First-principles data

Crystal  Space group  System  Functional  Remark  Result  expt.
InF3  R-3c  -  optB88-vdW  -  volume per atom 15 Å³ per atom  volume 15.19 Å³/atom (diffraction)
In4AlN4As  I-4m2, No. 119  -  MACE-MPA-0 (machine-learned potential)  -  E_form -0.2 eV/atom  -
K2MoOCl5  I4mm, No. 107  under uniaxial strain of -3% in the [100] direction  SevenNet-l3i5+D3(BJ) (machine-learned potential)  -  energy difference ΔE with respect to the unstrained lattice 1.703 meV atom⁻¹; stress along the uniaxial loading direction (positive for tension) -0.742 GPa  -
In2BiSe  P4/mmm, No. 123  -  PET-OMat-S (machine-learned potential)  -  stiffness matrix element C44 10.56 GPa; Hill-averaged Poisson ratio 0.323; speed of sound (longitudinal, polycrystalline) 3.017 km s⁻¹; vt (polycrystal) 1.543 km s⁻¹; Debye temperature (elastic) 167.2 K  -
PdPbF6  R-3m, No. 166  -  PBEsol  -  calculated E_gap 1.3 eV  -
Ba2In7Sn  P-4m2, No. 115  under 1 GPa  PET-OMat-S (machine-learned potential)  -  volume per atom 31 Å³ per atom  -
Mg3La3Pt2Ni  P-62m  -  vdW-DF2  -  electronic DOS in a window of about ±0.2 eV centered on the Fermi energy 0.785 states/eV per atom  -
ZnV2O6  C2/m, No. 12  at the lattice parameters of CdV2O6  PBEsol  -  static εr 21  unstrained ZnV2O6 (C2/m): static permittivity 14.6 (polycrystal, microwave dielectric measurement)
Ta7Co  Pm-3, No. 200  +0.75% isotropic strain within the (001) plane  PET-OMAD-S (machine-learned potential)  -  volume per atom 17 Å³ per atom  -
ScHf3C2Te2  P3m1  -  r2SCAN  -  electronic DOS in a window of about ±0.4 eV centered on the Fermi energy 0.305 states/eV per atom  -
La2CdS4  Fd-3m, No. 227  -  r2SCAN  -  density 4.258 g cm⁻³; average nearest-neighbor distance 2.697 Å; cell length a 11.74 Å; ⟨dNN⟩ (La site, 6-fold coordination) 2.890 Å  La2CdS4 (Th3P4 type, I-43d): density 5.12 g/cm³ (experimental)
Sc2FeCo3  R-3m, No. 166  (0001) plane strained biaxially by +1.6%, remaining dimensions unchanged  LDA  -  calculated E_gap 0.0 eV  -
Al7As3P4  R3m  -  r2SCAN  -  volume per atom 21 Å³ per atom  -
TiAu4  C2/m, No. 12  -  rMS-RPBEl  doubtful: it includes the strain energy of another functional's geometry  E_form -0.3 eV/atom  -
Y2CN2O2  P-3m1  -  HSE06  -  calculated direct band gap 5.271 eV  -
InGa2  I4/mmm  -  WC  doubtful: it includes the strain energy of another functional's geometry  E_form 0.0 eV/atom  -